* Zn2AsI (space group R3m): WC formation energy per atom -0.29 eV per atom
* Mn2ZrTiO6 (space group R3): SevenNet-l3i5 (machine-learned potential) (remark: not the ground state) Hill shear modulus 49.65 GPa, polycrystalline Young's modulus (Hill) 133.9 GPa, stiffness matrix element C11 252.3 GPa, stiffness matrix element C12 136.3 GPa, stiffness matrix element C13 95.19 GPa, stiffness matrix element C33 194.3 GPa
* marcasite-type RuP2 (space group Pnnm): PBEsol ρ_calc 6.317 g/cm3, average nearest-neighbour interatomic distance 2.271 Å, unit-cell parameter a 5.103 Å, unit-cell edge length b 5.869 Å, c-axis lattice parameter 2.862 Å, average of the 6 shortest interatomic distances from the Ru site 2.353 Å; vs experimental value: density = 6.256 g/cm³ (loellingite, 298 K), a = 5.117, b = 5.891, c = 2.871 Å (diffraction, on the paper's own axes)
* rhombohedral antimony (space group R-3m), at p = 3 GPa: MS2 ⟨v_F⟩ 6.953 10⁵ m/s
* calcium iodide (space group Pnnm): PET-OMAD-S (machine-learned potential) K_0 18 GPa
* wurtzite GaP (space group P63mc), -0.5% biaxial strain in the (0001) plane: GW (G₀W₀@PBE) calculated E_g (direct) 2.107 eV; vs experimental value: GaP (P63mc): band gap = 2.19 eV (nanostructure, film, 10 K, photoluminescence excitation)
* GaSc2BN4 (space group P3m1), at the lattice parameters of GaAl2BN4: PBEsol electron effective mass m* 0.57 m₀
* TaTe4 (space group P4/mcc): PBE formation energy per atom -0.25 eV per atom